Calculated properties

Calculations on SrCu2O3 (space group Cmmm, #65) (at 3 GPa) with GGA-PBEsol (remark: without LO-TO splitting) yield a highest-frequency Γ mode without LO–TO splitting of 620 cm⁻¹.
With MEAM (force field), we obtain for FeCoNi2 (space group Pmm2) (remark: without LO-TO splitting) a highest-frequency Γ mode without LO–TO splitting of 304 cm⁻¹.
Calculations on rock-salt zirconium monosulfide with LDA (remark: without LO-TO splitting) yield a highest-frequency Γ mode without LO–TO splitting of 270 cm⁻¹.
In experiments on unstrained Ca2Sn (Pnma), the band gap is 0.9 eV (298 K). Calculations on orthorhombic dicalcium stannide (+0.75% shear strain between [010] and [100]) with r²SCAN yield a theoretical direct gap Eg,dir of 0.265 eV.
Calculations on HfZr3O8 (space group Amm2, #38) (-1% biaxial strain in the (010) plane) with GGA-PBEsol (remark: doubtful) yield a hole eff. mass (directional harmonic avg.) of 1.664 mₑ.
With GGA-PBEsol, we obtain for Au4NCl (space group I-4m2, #119) a ΔEf of 0.58 eV/atom.
With GGA-PBE, we obtain for AuCoAs2 (space group P-3m1, #164) (-1.5% biaxial strain in the (10-10) plane) a cell length c of 5.248 Å, a mass per unit volume of 9.959 g/cm3, a mean NN distance of 2.473 Å, a smallest first-neighbour distance of cobalt of 2.422 Å, a longest center-to-vertex distance in the Co coordination polyhedron of 2.624 Å and an εzz (z normal to the (10-10) plane) of 2.268 %.
Calculations on SnGeO4 (space group Pmn2_1, #31) (+3% uniaxial strain along [100]) with GGA-PBEsol yield a longest center-to-vertex distance in the Ge coordination polyhedron of 1.997 Å and a mean strain normal to the load axis of -1.018 %.
With rev-vdW-DF2, we obtain for NbSiC2 (space group P63mc) a ΔEf of 0.09 eV/atom.
With PBE+D3(BJ), we obtain for HfTiS4 (space group P2/m) (at 2 GPa) an atomic volume of 18.9 Å³/atom.
Calculations on tetragonal CsPb2Br5 (space group I4/mcm, #140) with LDA (remark: doubtful: it includes the strain energy of another functional's geometry) yield a ΔEf of -1.40 eV/atom.
Experimentally, TiRu (Pm-3m) has a volume of 14.42 Å³/atom (diffraction). Calculations on B2 TiRu (space group Pm-3m, #221) with r²SCAN yield an atomic volume of 14.5 Å³/atom.
Calculations on RbPb2I5 (space group I4/mcm, #140) (at 4 GPa) with GGA-PBEsol yield a ΔV/V0 of -14.40 %.
Calculations on Rb2PtC2 (space group P-3m1, #164) with r²SCAN yield a ΔEf of -0.21 eV/atom.
With PBE+D3(BJ), we obtain for ReSeTe (space group P-6m2, #187) a mass per unit volume of 10.03 g/cm3, a mean NN distance of 2.612 Å, an a-axis lattice constant of 3.405 Å, a cell length c of 12.95 Å and a ⟨d⟩ from the Re site to its 6 NNs of 2.612 Å.
Calculations on CoZnO2 (space group P3m1) (-3% biaxial strain in the (0001) plane) with rigid-ion Morse (force field) (remark: not the ground state) yield an elastic strain energy of 12.63 meV atom⁻¹ and a ⟨σ∥⟩ (tension positive) of -6.006 GPa.
With B3LYP, we obtain for Al4P3As (space group Amm2, #38) (on the lattice of Al4P3Sb) a theoretical band gap Eg of 2.95 eV.
Calculations on Zr2Sn2S7Se (space group P3m1, #156) (at 2 GPa) with r2SCAN+D3(BJ) yield an atomic volume of 22.1 Å³/atom.
With SevenNet-l3i5 (machine-learned potential), we obtain for Cr3TlTe3 (space group P6_3/m, #176) (remark: without LO-TO splitting) a highest-frequency Γ mode without LO–TO splitting of 322 cm⁻¹.
With GGA-PBE, we obtain for PbFCl-type BaFI (-2.25% uniaxial strain along [110], other dimensions held) a theoretical direct gap Eg,dir of 3.970 eV.
Calculations on calcite-type scandium orthoborate (-1% biaxial strain in the (11-20) plane) with GGA-PBE yield an εzz (z normal to the (11-20) plane) of 0.708 %.
Calculations on PbSnSbCl (space group Amm2, #38) with AM05 yield a theoretical band gap Eg of 0.00 eV.
With GGA-PBEsol, we obtain for layered perovskite Sr2MoO4 (space group I4/mmm) (+2.25% shear strain between [001] and [100]) a mean NN distance of 2.119 Å, a smallest first-neighbour distance of molybdenum of 1.939 Å and a longest center-to-vertex distance in the Mo coordination polyhedron of 2.099 Å.
With HSE06@PBE, we obtain for LiBS2 (space group P3m1) (+1% uniaxial strain along [0001]) a theoretical band gap Eg of 1.69 eV.
Calculations on CuSnO2 (space group P4mm, #99) with PW91 yield a density of states within about 0.2 eV of the Fermi energy of 0.419 states/eV per atom and an average Fermi velocity of 3.476 10⁵ m/s.
Calculations on Mg2Cu3Zn (space group R-3m) with LDA (remark: doubtful: it includes the strain energy of another functional's geometry) yield a ΔEf of -0.16 eV/atom.
Calculations on ZrWAs2O2 (space group Cm, #8) with GGA-PBE yield an average distance from the As site to the atoms in its nearest-neighbour shell of 2.542 Å.
Calculations on Pb5CdTe6 (space group C2/m, #12) (+4.5% uniaxial strain along [010], other dimensions held) with GGA-PBE yield a lowest optical phonon frequency at Γ (imaginary shown as negative) of -42.10 cm⁻¹.
Calculations on In3Al3AsSb5 (space group Pm, #6) with PET-OMAD-S (machine-learned potential) yield a GH of 22.69 GPa and a VRH-averaged elastic modulus E of 58.68 GPa.
With GGA-PBEsol, we obtain for RbLiAu2 (space group P4/mmm, #123) (at 8 GPa) (remark: doubtful) an average Fermi velocity of 5.410 10⁵ m/s.
With HSE06, we obtain for Sr6CN2S (space group P4/mmm) a theoretical band gap Eg of 0.51 eV.
Calculations on NaSbF6 (sodium antimony hexafluoride) (space group Fm-3m, #225) with AM05 yield a theoretical direct gap Eg,dir of 4.441 eV.